Simulation summary

α-aluminium by SevenNet-l3i5 (machine-learned potential) -> average volume per atom 16.5 Å³ per atom; vs experimental value: volume 16.41 Å³/atom (diffraction)
Nb2Se3Te, 2D slab, biaxial in-plane strain ε = +1% by LDA -> mean density of states in a window of roughly ±0.2 eV centred on EF 0.853 states/eV per atom
Pd2SiGe [Pmc2_1] by SevenNet-0 (machine-learned potential) -> average volume per atom 15.7 Å³ per atom
Ba3SrO4 [Pm-3m] by MACE-MPA-0 (machine-learned potential) -> average volume per atom 20.9 Å³ per atom
h-boron nitride by rev-vdW-DF2 -> cell length a 2.511 angstrom, lattice constant c 6.564 angstrom, volumetric mass density 2.299 g cm⁻³, mean distance to the closest neighbouring atom 1.450 angstrom; vs experimental value: a = 2.504, c = 6.666 Å (hexagonal (h-BN)), density 2.27 g/cm³ (hexagonal, theoretical density)
CdZnSSe [Pmm2], +1.6% (001) biaxial strain, out-of-plane dimension fixed by PBE -> mean distance to the closest neighbouring atom 2.491 angstrom, shortest S–neighbor distance in the first coordination shell 2.428 angstrom, maximum first-shell bond length around sulfur 2.593 angstrom
BaSrTi2O6 [P4/mmm], -1% uniaxial strain along [001] by r²SCAN+D3(BJ) (remark: doubtful) -> mh* (harmonic average over directions) 1.177 m_e
WMoN2 [Cc], biaxially strained by -1% in the (001) plane by r2SCAN -> mean density of states in a window of roughly ±0.4 eV centred on EF 0.336 states/eV per atom, strain energy 3.573 meV atom⁻¹, average in-plane stress (tensile positive) -5.361 GPa
CoNiTe2 [R-3m] by PBEsol -> mean density of states in a window of roughly ±0.2 eV centred on EF 0.873 states/eV per atom, Fermi velocity averaged over the Fermi surface 4.354 10⁵ m/s
CaF2-type nickel disilicide by r2SCAN -> D(EF) 0.268 states/eV per atom, Fermi velocity averaged over the Fermi surface 6.617 10⁵ m/s
Ti3Ru8Al [R3m] by SevenNet-0 (machine-learned potential) -> formation energy from the elements -0.13 eV/atom
InB5N4P2 [Amm2] by PBE+D3(BJ) -> average volume per atom 12.4 Å³ per atom
InAlO3 [R3c] by LDA -> formation energy from the elements -2.56 eV/atom
alpha-cesium lead tribromide by PBE -> average volume per atom 43.6 Å³ per atom; vs experimental value: volume 40.45 Å³/atom (diffraction)
HgZnSn2O6 [R3], +2.4% biaxial strain in the (0001) plane by PBE -> calculated band gap 0.34 eV
InScAl2N4 [P3m1] by PBE -> B0 155 GPa